Calculated properties

AlGaPSb [R3m, #160]; PET-MAD-S 1.6 (machine-learned potential) (remark: without LO-TO splitting); highest Γ-point phonon frequency: 371 1/cm
ZnCuIr2 [P4mm, #99], +1.5% uniaxial deformation along [100]; MACE-MPA-0 (machine-learned potential); cell volume per atom: 14 Å^3/atom
CdZnBeS2Se [P21, #4]; DFT (r2SCAN); orientationally averaged effective hole mass (harmonic average): 0.432 m0; highest Γ-point phonon frequency of the simulation cell: 539.9 1/cm; mixing energy relative to Be2CdS2Se and Zn2CdS2Se in the Cmc21 structure: 2.780 meV per atom
Sn2CuAu2Co [Immm, #71], -0.75% uniaxial deformation along [100]; hybrid DFT (HSE06) (remark: not the ground state); calculated energy band gap: 0.0 eV
Sr2AgSb [R-3m]; DFT-LDA; calculated energy band gap: 0.0 eV
ordered In0.5Ga0.5P [P3m1, #156], -2.25% uniaxial deformation along [1-100]; DFT (r2SCAN); ΔE vs. the undeformed cell: 4.220 meV per atom; σ (uniaxial, tension positive): -2.557 GPa
NbRh2Al3 [P4/mmm], +2% biaxial strain in the (001) plane; DFT (r2SCAN); a-axis length: 3.008 Å; c-axis lattice parameter: 9.703 Å; crystallographic density Dx: 7.182 g/cm3; mean NN distance: 2.625 Å; smallest first-neighbour distance of aluminum: 2.574 Å; distance from Al to its farthest first-shell neighbor: 3.008 Å
CuCaC2 [Amm2, #38]; HSE03; cell volume per atom: 13 Å^3/atom
ScRhGaAl4 [P4/mmm]; DFT (r2SCAN); ΔEf: -0.7 eV atom⁻¹
Al3InP2SbAs [Amm2, #38], external pressure of 6 GPa; DFT (r2SCAN); distance from In to its farthest first-shell neighbor: 2.646 Å; ΔV/V: -7.121 %
Co3N [P6322, #182], -0.75% uniaxial deformation along [0001]; DFT (PBEsol); DOS near EF (about ±0.2 eV): 1.202 states/eV per atom; spin polarization near the Fermi level: -42.47 %; largest local magnetic moment (spin contribution): 0.842 μ_B; ΔE vs. the undeformed cell: 0.344 meV per atom; σ (uniaxial, tension positive): -1.628 GPa
SnAlZr6 [P4/mmm, #123]; DFT (PBEsol); electrical resistivity at 300 K: 61 μΩ-cm
BeCd3Se4 [I-42m]; hybrid DFT (HSE06); cell volume per atom: 25 Å^3/atom
SnCuPdPt [I-4m2, #119]; hybrid DFT (HSE06); ΔEf: -0.5 eV atom⁻¹
MgZnGa [F-43m]; GAM; θD from the mean sound velocity: 235.4 K
rhombohedral CuLaO3; DFT (r2SCAN); a-axis length: 5.487 Å; c-axis lattice parameter: 13.18 Å; crystallographic density Dx: 7.263 g/cm3; mean NN distance: 2.052 Å; smallest first-neighbour distance of copper: 1.945 Å; distance from Cu to its farthest first-shell neighbor: 1.945 Å; vs experiment: a = 5.499, c = 13.217 Å (diffraction)
Pd3Si [Pm-3m, #221]; DFT-LDA (remark: without LO-TO splitting); highest Γ-point phonon frequency: 256 1/cm
Ti3C2N [P-3m1, #164]; r2SCAN+SOC; ΔEf: -1.4 eV atom⁻¹
TlBi [P4/mmm]; DFT (PBEsol); cell volume per atom: 30 Å^3/atom
Sn2Au4Mg2CaBa [C222, #21]; hybrid DFT (HSE06); DOS near EF (about ±0.4 eV): 0.424 states/eV per atom; highest Γ-point phonon frequency of the simulation cell: 229.3 1/cm; mixing energy relative to BaMgAu2Sn and CaMgAu2Sn in the I-4m2 structure: 8.143 meV per atom
Al2Sc2GeO8 [C2/m, #12]; rigid-ion Morse (force field); cell volume per atom: 11 Å^3/atom
Co2GdGe2 [I4/mmm, #139]; SOGGA (remark: not the ground state); cell volume per atom: 15 Å^3/atom
MoP [P63/mmc, #194]; DFT-LDA; DOS near EF (about ±0.2 eV): 0.425 states/eV per atom
Ga2Ir2YMg [P-3m1, #164], (0001) plane strained biaxially by +1%; hybrid DFT (HSE06); calculated energy band gap: 0.0 eV
OsCsF6 [R-3, #148], -3% uniaxial deformation along [1-100]; PET-OMat-S (machine-learned potential); lowest q = 0 optical phonon frequency ν_opt (minus sign if imaginary): 48.63 1/cm
SrBa2As2 [P-3m1, #164], (0001) plane strained biaxially by -0.75%; MGGAC; calculated energy band gap: 1.0 eV
hexagonal diamond Si, (11-20) plane strained biaxially by +2%; spline MEAM (force field) (remark: without LO-TO splitting); highest Γ-point phonon frequency: 490 1/cm; vs experiment: unstrained Si (4-layer polytype, P63/mmc): highest zone-centre phonon 516 cm⁻¹ (powder, Raman at room temperature)
ZrTeSeCl2 [Cm, #8]; rVV10; DOS near EF (about ±0.4 eV): 0.142 states/eV per atom; highest Γ-point phonon frequency of the simulation cell: 270.6 1/cm; mixing energy relative to ZrSe2Cl2 and ZrTe2Cl2 in the C2/m structure: -0.498 meV per atom
Ge2In2STe4 [P-3m1, #164]; r2SCAN+rVV10; ΔEf: -0.2 eV atom⁻¹
CdZnMg4Se6 [P1, #1]; DFT (r2SCAN); electron effective mass m*: 0.19 m0
MoTa5 [P4/mmm, #123]; PBEsol+DMFT; maximum dynamically screened moment of a d shell in the paramagnetic state: 0.119 μ_B; largest instantaneous d-electron local moment: 1.721 μ_B; mass enhancement m*/m: 1.020
ZnSrCs2Br6 [Fm-3m, #225]; r2SCAN+rVV10; cell volume per atom: 34 Å^3/atom